r²SCAN predicts that a CsTaB$_2$O$_6$(010) slab (Pmn2$_1$) has a VBM depth below vacuum of 6.09 eV. PBEsol predicts that Sc2PbN (P63/mmc) has a magnetization M of 0.00 μB/atom. r2SCAN+rVV10 gives ScHfTiB6 (P-6m2) a volume of 9.4 A^3/atom. r2SCAN+D4 predicts that a hexagonal close-packed zirconium(10$\bar{1}$2) slab has an electron work function of 3.42 eV. In the lab, Zr (P63/mmc) shows a work function of 4.05 eV (photoelectric measurement). r²SCAN gives CaRe$_2$O$_8$ (calcium perrhenate) (P2$_1$3) a density of 4.02 g/cm3, an energy relative to competing phases of 6 meV per atom and a cohesion energy of 5.78 eV per atom. When CaRe2O8 (phase not stated) is measured, the density is 4.94 g/cm³. strained cells' levels (r2SCAN, without spin-orbit coupling) gives ordered RuGe$_{0.5}$Si$_{0.5}$ (P2$_1$) (temperature: 600, bands: hse06, carriers: holes, doping: 19) a hole deformation potential Ξ$_h$ of 1.5 eV. r2SCAN+rVV10 gives Bi$_8$Se (P$\bar{3}$m1) a magnetization M of 0.00 μB/atom. r2SCAN+rVV10 gives ordered Ga$_{0.5}$Al$_{0.5}$Sb (I$\bar{4}$2d) a density of 4.90 g/cm3, an energy relative to competing phases of 3 meV per atom and a cohesion energy of 3.30 eV per atom. r2SCAN+U gives Sr$_4$Cu$_2$O$_7$ (P4/mbm) a formation energy of -2.18 eV per atom. r²SCAN predicts that BaSeO$_3$ (barium selenite) (R3m) has a hydrostatic piezoelectric charge coefficient of 68.3 pC/N, a lowest principal piezoelectric d coefficient (E ∥ polar axis) of -21.8 pC/N, a largest shear piezoelectric strain constant of 104.5 pC/N and a maximum thickness-shear electromechanical coupling coefficient k² of 32.4 %. r2SCAN+rVV10 gives HfSnSe$_4$ (P2/c) a magnetization M of 0.00 μB/atom. r²SCAN predicts that HfTi$_2$SnO$_7$ (Cm) has a formation energy of -2.99 eV per atom. r2SCAN+U gives Mg$_{10}$Ni$_9$O$_{21}$ (P$\bar{3}$c1) (remark: the magnetic order is undecided) a maximum local magnetic moment of 1.68 Bohr magnetons, a saturation magnetization of 0.31 T and a FM stabilisation energy against the most favourable competing order of -31.8 meV per magnetic atom. r2SCAN+rVV10 gives Ru4GaGe3 (P4/mmm) a bulk modulus B of 239 GPa. r²SCAN predicts that a Ra$_3$PbO(01$\bar{1}$2) slab (R$\bar{3}$) (remark: perhaps lowered by a distortion) has a γ$_{surf}$ of 0.13 J/m^2. HSE06+D3 predicts that Cu2BeSnTe4 (I-4) has a magnetization M of 0.00 μB/atom.